Simulation summary

With CHGNet 0.3.0 (machine-learned potential), we obtain for GeSiO4 (space group I-4) (-2% biaxial strain in the (001) plane) an E_strain of 1.400 meV per atom and an avg. in-plane stress (+ = tension) of -0.697 GPa.

With SevenNet-l3i5 (machine-learned potential), we obtain for WC-type vanadium mononitride (+2% uniaxial deformation along [11̄00]) an E_strain of 4.643 meV per atom and a uniaxial normal stress (compression negative) of 8.585 GPa.

Calculations on orthorhombic Ti₂ZnSn (space group Pmmm, orthorhombic) (at 6 GPa) with PBE yield a V/N of 16.7 Å3/atom.

With GW (G₀W₀@PBE), we obtain for double perovskite barium yttrium niobate (+2% biaxial strain parallel to (111)) a theoretical band gap E_g of 4.25 eV. Experimentally, unstrained Ba2YNbO6 (Fm-3m) has a band gap of 3.8 eV (powder, diffuse reflectance).

With PBE+D3(BJ), we obtain for trigonal Bi₂S (space group P3̄m1, trigonal) a V/N of 28.4 Å3/atom.

With PET-OMat-S (machine-learned potential), we obtain for hexagonal Co₃Pd (space group P6̄m2, hexagonal) an E_f of 0.06 eV/atom.

With r2SCAN, we obtain for Cd3HgZn2S6 (space group Cm) (+2.4% uniaxial strain along [100]) an average electron effective mass of 0.15 m_e.

Calculations on tetragonal InAl₂P₃ (space group I4̄m2, tetragonal) with r2SCAN yield a V/N of 22.1 Å3/atom.

With PBEsol, we obtain for C14 TiZn₂ (space group P6₃/mmc, hexagonal) (remark: doubtful) a DOS within ~0.4 eV of E_F of 1.094 states/eV per atom.

Calculations on cubic Ag₂AuSn (space group F4̄3m, cubic) with MACE-MPA-0 (machine-learned potential) (remark: without LO-TO splitting) yield an ω_max(Γ) of 110 cm-1.

Calculations on AgO (space group P42/mmc) (-0.75% biaxial strain in the (001) plane) with PET-OMat-S (machine-learned potential) yield an E_strain of 0.452 meV per atom and an avg. in-plane stress (+ = tension) of -0.641 GPa.

Calculations on α-lithium metaaluminate (-1.5% uniaxial deformation along [0001]) with r2SCAN yield a static k value of 10.6.

Calculations on monoclinic Ga₆Al₂NP₇ (space group Pm, monoclinic) with MACE-MPA-0+D3(BJ) (machine-learned potential) yield a Debye temperature (elastic) of 411.0 K.

Calculations on trigonal GaAl₂As₃ (space group P3m1, trigonal) (+2.4% biaxial strain parallel to (0001)) with PBEsol yield a V/N of 23.8 Å3/atom.

With r2SCAN+rVV10, we obtain for monoclinic Nb₃SnS₆Se₂ (space group Pm, monoclinic) (remark: doubtful: it includes the strain energy of another functional's geometry) an E_f of -0.90 eV/atom.

Calculations on NbReP (space group Pnma) with PBEsol (remark: doubtful: it includes the strain energy of another functional's geometry) yield an E_f of -0.59 eV/atom.

With rSCAN, we obtain for GaAlAs2 (space group P3m1) a theoretical direct band gap of 1.202 eV.

With PBEsol, we obtain for GaSi2 (space group P-3m1) (on the lattice of GaAl2) a theoretical band gap E_g of 0.00 eV.

Calculations on tetragonal K₂SrH₂Br₂ (space group P4/mmm, tetragonal) (at 4 GPa) with PBE+D3(BJ) yield a theoretical band gap E_g of 2.75 eV.

Calculations on orthorhombic SnGeO₄ (space group Pmn2₁, orthorhombic) (-2.4% biaxial strain parallel to (001)) with PET-OMat-S (machine-learned potential) yield a V/N of 10.9 Å3/atom.

With PBEsol, we obtain for Sc2InGaO6 (space group R3) (+1.5% shear strain between [0001] and [11-20]) a theoretical direct band gap of 3.881 eV.

Calculations on SnPtS2Se2 (space group P3m1) with rev-vdW-DF2 yield an E_f of -0.40 eV/atom.

Calculations on orthorhombic MgZnO₂ (space group Pmm2, orthorhombic) with rigid-ion Morse (force field) yield a V/N of 11.9 Å3/atom.

With HSE06@PBE, we obtain for M'-lutetium orthotantalate (space group P2/c, monoclinic) (+1% uniaxial deformation along [010]) a theoretical direct band gap of 6.373 eV.

Calculations on HfVTi2O8 (space group Cmm2) (+1% biaxial strain in the (100) plane) with PET-OMat-S (machine-learned potential) yield an E_strain of 3.481 meV per atom and an avg. in-plane stress (+ = tension) of 4.793 GPa.

Calculations on monoclinic AlB₅N₃As₃ (space group C2, monoclinic) with PET-OMat-S+D3(BJ) (machine-learned potential) yield a min. optical phonon freq. at Γ (imag. as negative) of 41.44 cm-1.

Calculations on V2SiN2S2 (space group P-6m2) with PBE yield a min. optical phonon freq. at Γ (imag. as negative) of 147.3 cm-1.

With SevenNet-0 (machine-learned potential), we obtain for monoclinic Zn₂GeSiN₄ (space group Pc, monoclinic) (+1% uniaxial deformation along [001]) a V/N of 11.2 Å3/atom.

With PBEsol, we obtain for orthorhombic Cs₂Pb₂Cl₃Br₃ (space group Pmmm, orthorhombic) (+2.4% uniaxial deformation along [010]) a length of lattice vector a of 5.575 Å, a lattice parameter b of 6.036 Å, a lattice constant c of 11.48 Å, a calculated density of 4.412 g/cc, a mean nearest-neighbor separation of 3.092 Å and a shortest center-to-vertex distance in the Cl coordination polyhedron of 2.784 Å.

With RPBE, we obtain for a sheet of Ni2PClBr2 (-1.5% uniaxial strain in its plane, at right angles to a shortest lattice vector) a magnetization M of 0.19 Bohr magnetons per atom.

With PBE, we obtain for Cd2SnMgO4 (space group P4mm) (at 5 GPa) a (V − V_0)/V_0 of -10.01 %.

With PET-OMat-S+D3(BJ) (machine-learned potential), we obtain for high-temperature clinoenstatite (magnesium metasilicate) a V/N of 10.9 Å3/atom. In the lab, MgSiO3 (Pbca) shows a volume of 10.42 Å³/atom (diffraction).